In4BAs2Sb3 (R3m) by PBEsol => formation energy per atom 0.12 eV atom⁻¹
ZrTa7Si8 (Pmmm) by r2SCAN => formation energy per atom -0.25 eV atom⁻¹
Pt2Re2Se7Te (Pm) by SevenNet-0 (machine-learned potential) (remark: doubtful: it includes the strain energy of another functional's geometry) => formation energy per atom -0.22 eV atom⁻¹
Ce2HfO6 (Immm) by PBEsol => formation energy per atom -3.54 eV atom⁻¹
ZrNb4C2N3 (R-3m) by r2SCAN (remark: doubtful: it includes the strain energy of another functional's geometry) => formation energy per atom -1.06 eV atom⁻¹
InAlO3 (R32) by PBEsol => formation energy per atom -2.28 eV atom⁻¹
post-perovskite NaMgF3, initial space group Cmc21 by r2SCAN+rVV10 => formation energy per atom -3.52 eV atom⁻¹ [observed: NaMgF3 (Pnma): formation enthalpy -1716 kJ/mol (298 K)]
L11 NiCu by LDA => formation energy per atom 0.00 eV atom⁻¹
Pt2Zn3 (P63/mmc) by PET-OMat-S (machine-learned potential) => formation energy per atom -0.31 eV atom⁻¹
Sr2WO5 (Pnma) by PBE => formation energy per atom -2.72 eV atom⁻¹
ordered CoNiSi0.5Ge1.5 (Pm) by LDA => formation energy per atom -0.35 eV atom⁻¹
ordered PbHf0.5Ti0.5O3 (Pmm2) by PBE (remark: doubtful: it includes the strain energy of another functional's geometry) => formation energy per atom -2.37 eV atom⁻¹
MnFeNi (Cm) by vdW-DF (remark: doubtful: it includes the strain energy of another functional's geometry) => formation energy per atom 0.07 eV atom⁻¹
KPdNiF5 (Imma) by PBE+U => formation energy per atom -2.25 eV atom⁻¹
In6AlN7 (C2/m) by SevenNet-0 (machine-learned potential) => formation energy per atom 0.10 eV atom⁻¹
ordered W0.5Mo0.5Se3 (P4mm) by vdW-DF-cx (remark: doubtful: it relaxed to a cell whose proportions differ from the given one's by over 8%) => formation energy per atom 0.25 eV atom⁻¹
ordered Cd0.4Mg0.6Se0.6Te0.4 (R3m) by MACE-MPA-0 (machine-learned potential) => formation energy per atom -0.88 eV atom⁻¹
KInF4 (I-4m2) by PET-MAD-S 1.6 (machine-learned potential) => formation energy per atom -2.78 eV atom⁻¹
LaYAl2O6 (P4/mmm) by PBEsol (remark: doubtful: it includes the strain energy of another functional's geometry) => formation energy per atom -3.39 eV atom⁻¹
BiMnTe3 (C2/m) by LDA (remark: doubtful: it includes the strain energy of another functional's geometry) => formation energy per atom 0.00 eV atom⁻¹
perovskite Ti3AlC by r2SCAN => formation energy per atom -0.69 eV atom⁻¹
AgCuO (Cmme) by PBEsol (remark: doubtful) => formation energy per atom -0.27 eV atom⁻¹
Sb2Se2Te (R3m) by rev-vdW-DF2 => formation energy per atom -0.23 eV atom⁻¹
ordered Hf0.5Ti0.5O2 (Pc) by r2SCAN (remark: doubtful: it includes the strain energy of another functional's geometry) => formation energy per atom -3.62 eV atom⁻¹ [observed: HfTiO4 (orthorhombic alpha-PbO2 type, disordered, Pbcn): formation enthalpy -2034 kJ/mol (powder, 298 K, oxide-melt solution calorimetry with tabulated oxide enthalpies)]